Calculated properties

tetragonal Ca2CuO2F2 (space group I4/mmm)
functional: optB86b-vdW+U
average volume per atom: 12.6 A^3/atom

alpha-cristobalite SiO2
functional: r²SCAN
average volume per atom: 14.4 A^3/atom
measured: volume = 14.40 Å³/atom (338 K, diffraction)

rhombohedral KSr2O6I (space group R-3), +1.5% (11-20) biaxial strain
functional: SevenNet-l3i5 (machine-learned potential)
remark: doubtful: the cells may differ in a second way, such as a distortion that only some of them made, so their differences needn't come from the stated change
average volume per atom: 16.3 A^3/atom

A15 Nb3Sb, at 8 GPa
functional: GGA-PBEsol
average volume per atom: 17.2 A^3/atom
measured: Nb3Sb (Pm-3n) at ambient pressure: volume = 18.24 Å³/atom (diffraction)

orthorhombic B4Se4Cl3F (space group Amm2)
functional: DFT-LDA
average volume per atom: 22.0 A^3/atom

Rh (space group P63/mmc)
functional: vdW-DF2
average volume per atom: 15.3 A^3/atom
measured: Rh (Fm-3m): volume = 13.75 Å³/atom (diffraction)

hexagonal VNiC (space group P-62m)
functional: GGA-PBEsol
average volume per atom: 8.8 A^3/atom

theta-Al2Cu (space group I4/mcm)
functional: WC
average volume per atom: 14.6 A^3/atom
measured: volume = 14.96 Å³/atom (diffraction)